GdPd3B (Pm-3m): calculated and measured properties

### Lattice constant a
| source | value | notes |
|---|---|---|
| DFT-PBEsol | 4.276 Å | calculated |
| experiment | 4.146 Å | diffraction |

### Volume
| source | value | notes |
|---|---|---|
| DFT-r2SCAN | 16.01 Å³/atom | calculated |
| MACE-MPA-0 (machine-learned potential) | 16.25 Å³/atom | calculated |
| HISS | 15.98 Å³/atom | calculated |
| DFT-PBEsol | 15.63 Å³/atom | calculated |
| DFT-HSE06 | 16.03 Å³/atom | calculated |
| PET-OMat-S (machine-learned potential) | 16.34 Å³/atom | calculated |
| LDA+U | 15.24 Å³/atom | calculated |
| experiment | 14.25 Å³/atom | diffraction |